DFT results

crystal; symmetry; system; experiment; functional; remark; result
rhombohedral NaTmS2; R-3m; -; -; MACE-MPA-0 (machine-learned potential); -; enthalpy of formation -1.9 eV atom⁻¹
orthorhombic Ni2BC; Amm2; 3/3 superlattice; -; r²SCAN; -; mean atomic volume 8 Å3/atom
tetragonal Mn2Co4SiGe; P4/mmm; 1/1 superlattice; -; GGA-PBEsol; -; "density 8.410 g/cm^3; mean nearest-neighbour distance 2.418 Å; unit-cell edge length a 3.960 Å; unit-cell edge length c 5.620 Å; mean interatomic distance between silicon and its 8 nearest neighbouring atoms 2.408 Å; mean interatomic distance between germanium and its 8 nearest neighbouring atoms 2.448 Å"
monoclinic RhPtAg; P2/m; 1/1 superlattice; -; MACE-MPA-0 (machine-learned potential); -; "VRH shear modulus G 61.91 GPa; VRH-averaged elastic modulus E 165.6 GPa; VRH Poisson's ratio 0.337; speed of sound (longitudinal, polycrystalline) 4.206 km s⁻¹; transverse wave speed c_T in a polycrystalline solid 2.084 km s⁻¹; elastic Debye temperature θ_D 277.8 K"
SbAs5; Cm; -; -; PET-OMAD-S (machine-learned potential); -; enthalpy of formation 0.0 eV atom⁻¹
CrSCl; -; 2D sheet, bilayer, parallel stacking, Cl over Cl; -; HISS; -; largest atomic spin magnetic moment 3.024 μB
tetragonal CuRuAl2; P4/mmm; 2/2 superlattice; -; r²SCAN; -; enthalpy of formation -0.5 eV atom⁻¹
hexagonal Zr3Ti3Sn2; P-6m2; 1/1 superlattice; -; SCAN; -; mean density of states in a window of roughly ±0.4 eV centred on E_F 1.054 states/eV per atom
Cd2OTe; I-42d; -; -; SevenNet-l3i5 (machine-learned potential); -; mean atomic volume 25 Å3/atom
GeSe2; P42/nmc; -; GeSe2 (P21/c): band gap = 2.74 eV (at an unstated temperature); HSE06+D3(BJ); -; computed VBM–CBM gap 1.1 eV
cubic NaSrSb; F-43m; -; -; r²SCAN; doubtful; m_h* (harmonic average over directions) 3.299 m₀
monoclinic TaNbS; P2_1/m; 2/2 superlattice; -; HSE06+D3(BJ); -; mean atomic volume 16 Å3/atom